Calculated properties

[PBEsol] tetragonal Y₃RuZn₂ intermetallic [P4/mmm]: volume per atom = 21 Å³/atom
[SevenNet-0 (machine-learned potential)] orthorhombic ZrInSn intermetallic [Cmcm]: lowest zone-center optical phonon frequency (negative if imaginary) = 11.01 cm-1
[LDA] Sr3FeCu2O6 [C2/m]: theoretical band gap E_g = 0.0 eV
[HSE06] C11b PdTi₂: average DOS within approximately ±0.2 eV of the Fermi level = 0.466 states/eV per atom, mean magnitude of the group velocity on the Fermi surface = 5.707 10⁵ m/s
[r²SCAN] trigonal hafnium molybdenum gallium carbide (HfMoGaC) [P3̄m1]: formation energy from the elements = -0.5 eV per atom
[PBEsol] orthorhombic Al₃Ni₂ intermetallic [Cmmm]: formation energy from the elements = -0.5 eV per atom; vs experimental value: Al3Ni2 (δ, P-3m1): formation enthalpy = -283 kJ/mol (298 K)
[PBEsol] orthorhombic barium silver vanadium sulfide (BaAg₂VS₄) [I222]: lowest zone-center optical phonon frequency (negative if imaginary) = 18.04 cm-1
[MEAM (force field)] zinc-blende aluminium nitride, under uniaxial strain of -1% in the [110] direction: E_strain = 0.658 meV atom⁻¹, uniaxial stress (tension positive) = -2.062 GPa
[r²SCAN] Mg2Pd3Si [R-3m]: volume per atom = 16 Å³/atom
[PBEsol+D3(BJ)] Mg2Cd2SeTe3 [Fmm2] (remark: doubtful: it includes the strain energy of another functional's geometry): formation energy from the elements = -0.6 eV per atom
[r²SCAN] orthorhombic hafnium telluride (HfTe) [Pnma]: volume per atom = 24 Å³/atom
[optB88-vdW] tetragonal cadmium tin telluride (CdSn₄Te₅) [I4/mmm] (remark: doubtful: it includes the strain energy of another functional's geometry): formation energy from the elements = -0.3 eV per atom
[r²SCAN] rhombohedral nickel cyanamide [R3̄m]: volume per atom = 10 Å³/atom; vs experimental value: NiCN2 (P63/mmc): volume = 9.98 Å³/atom (293 K, diffraction)
[r²SCAN] monoclinic cesium gold copper arsenide (Cs₄AuCuAs₂) [C2/m], pressurized to 2 GPa: unit-cell parameter a = 7.683 Å, unit cell dimension b = 10.89 Å, c lattice constant = 6.268 Å, density ρ = 5.967 g/cc, avg. NN distance r_NN = 2.975 Å, min. Cs–1NN distance = 3.593 Å
[PBEsol] hexagonal vanadium tungsten ruthenium carbide (VWRuC) [P6̄m2]: theoretical band gap E_g = 0.0 eV
[HSE06] CaCu4In [F-43m], +0.75% uniaxial strain along [001]: average DOS within approximately ±0.2 eV of the Fermi level = 0.391 states/eV per atom, E_strain = 0.239 meV atom⁻¹, uniaxial stress (tension positive) = 0.630 GPa